Benchmark for CsNa2Fe3(P2O7)2Cl (C2/c)

Volume: measured: 13.21 Å³/atom (273 K, diffraction) | calculated: r²SCAN+U 13.23 Å³/atom